DFT results

Ag2LaMg (space group Fm-3m) by PET-MAD-S 1.6 (machine-learned potential) → mean atomic volume 24 A^3/atom
O6SnSr2Ti (space group I4/m) by GGA-PBEsol → mean atomic volume 12 A^3/atom
CaK5P3Sr (space group I-4m2) by MACE-MPA-0+D3(BJ) (machine-learned potential) → mean atomic volume 30 A^3/atom
zinc-blende GaP (space group F-43m) by RPBE → mean atomic volume 22 A^3/atom [experiment: volume 20.24 Å³/atom (diffraction)]
O4TaTi (space group I-4m2) by GGA-PBE → mean atomic volume 13 A^3/atom
C3GeSiSn3 (space group P3m1) by GGA-PBEsol → mean atomic volume 17 A^3/atom
PbSSeSn (space group R3m) by PET-OMAD-S (machine-learned potential) → mean atomic volume 26 A^3/atom
NiAl2 (space group Immm) by GGA-PBE → mean atomic volume 14 A^3/atom